FeSi-type ReSi / PET-OMAD-S (machine-learned potential) (remark: without LO-TO splitting) / highest-frequency Γ mode without LO–TO splitting 446 cm-1
B3 ZnO / DFT-PBEsol (remark: without LO-TO splitting) / highest-frequency Γ mode without LO–TO splitting 385 cm-1 [expt.: ZnO (P63mc): highest zone-centre phonon 552 cm⁻¹ (the silent B1 mode, at 10 K, by inelastic neutron scattering, on a single crystal)]
cubic ReO3, -0.75% [110] uniaxial strain / PET-OMAD-S (machine-learned potential) (remark: without LO-TO splitting) / highest-frequency Γ mode without LO–TO splitting 723 cm-1
Zr2TaNbN4 (space group #187) / DFT-r2SCAN (remark: without LO-TO splitting) / highest-frequency Γ mode without LO–TO splitting 656 cm-1
AgSn (space group P-3m1) / PET-OMAD-S (machine-learned potential) (remark: without LO-TO splitting) / highest-frequency Γ mode without LO–TO splitting 151 cm-1
MoCoNiCu (space group #119) / DFT-PBEsol (remark: without LO-TO splitting) / highest-frequency Γ mode without LO–TO splitting 269 cm-1
ScAuO2 (space group #194) / DFT-PBEsol (remark: without LO-TO splitting) / highest-frequency Γ mode without LO–TO splitting 692 cm-1
MgCN2 (space group #166) / DFT-PBEsol (remark: without LO-TO splitting) / highest-frequency Γ mode without LO–TO splitting 2146 cm-1
ScNi2 (space group #227) / DFT-PBEsol (remark: without LO-TO splitting) / highest-frequency Γ mode without LO–TO splitting 339 cm-1
OsO2 (space group #136), external pressure of 7.5 GPa / DFT-PBEsol (remark: without LO-TO splitting) / highest-frequency Γ mode without LO–TO splitting 779 cm-1 [expt.: OsO2 (P42/mnm) at ambient pressure: highest zone-centre phonon 726 cm⁻¹ (single crystal, polarized Raman)]
inverse perovskite Sc3InN / DFT-r2SCAN (remark: without LO-TO splitting) / highest-frequency Γ mode without LO–TO splitting 477 cm-1
WMoN (space group #160) / DFT-r2SCAN (remark: without LO-TO splitting) / highest-frequency Γ mode without LO–TO splitting 631 cm-1
AgCuSb2 (space group P-3m1) / PET-OMat-S (machine-learned potential) (remark: without LO-TO splitting) / highest-frequency Γ mode without LO–TO splitting 168 cm-1
NiCu2Al (space group F-43m) / DFT-PBEsol (remark: without LO-TO splitting) / highest-frequency Γ mode without LO–TO splitting 316 cm-1
wurtzite BP (space group P63mc), at 3 GPa / GFN1-xTB (tight binding) (remark: without LO-TO splitting) / highest-frequency Γ mode without LO–TO splitting 804 cm-1 [expt.: BP (zinc blende, F-43m) at ambient pressure: highest zone-centre phonon 794 cm⁻¹ (300 K, Raman scattering)]
zincblende BeTe, external pressure of 4 GPa / DFT-PBEsol (remark: without LO-TO splitting) / highest-frequency Γ mode without LO–TO splitting 516 cm-1 [expt.: BeTe (F-43m): highest zone-centre phonon 461 cm⁻¹ (film, Raman scattering)]